## Co2MnGe [Fm-3m]
vdW-DF2 results
spin magnetic moment of Co: 1.02 μB
spin magnetic moment of Mn: 3.02 μB
experimental value: ordered moment = 0.93 μB (for Co, XMCD), ordered moment = 3.25 μB (for Mn, XMCD)